Calculated properties

[BEEF-vdW] Cu2CdSiO4 (C2/m): calculated E_gap = 0.67 eV
[PET-OMat-S (machine-learned potential)] Cd3BiI3 (Pm): B_0 = 9 GPa
[DFT-PBEsol] Zn6S3Se2Te (P31m): B_0 = 67 GPa
[DFT-r2SCAN] RuRh3 (Pmmm): B_0 = 297 GPa
[r2SCAN+D3(BJ)] Sn2SSeTe2 (P3m1), under biaxial strain of -1% in the (0001) plane: calculated E_gap = 0.00 eV
[PBEsol+DMFT] LaTi2Co2 (Fmmm): largest paramagnetic-state d-shell local moment at long times = 0.143 Bohr magnetons, largest instantaneous d-shell magnetic moment = 1.639 Bohr magnetons, m*/m_band = 1.176
[GW (G0W0 from r2SCAN)] Ga2SeTe2 (Cc), under biaxial strain of -1% in the (010) plane: calculated E_gap = 2.14 eV; vs lab value: unstrained Ga2SeTe2 (defect zincblende with ordered vacancy planes, F-43m): band gap 1.22 eV (optical transmission and reflectance)
[DFT-HSE06] HfNb2N (P4/nmm), +1% biaxial strain in the (001) plane: calculated E_gap = 0.00 eV
[optB88-vdW] KIrS2 (P-3m1): Debye temperature (elastic) = 319.5 K
[HISS+SOC] Co2TiSi2 (I4/mmm): DOS within ~0.2 eV of E_F = 0.316 states/eV per atom
[DFT-r2SCAN] orthorhombic LaYO3, under biaxial strain of +2.4% in the (001) plane: longest Y bond length in the first coordination shell = 2.337 Å, strain perpendicular to the (001) plane = -2.088 %
[HISS] HfZr3Ga4Sb4 (I4mm): cell volume per atom = 21.4 Å³/atom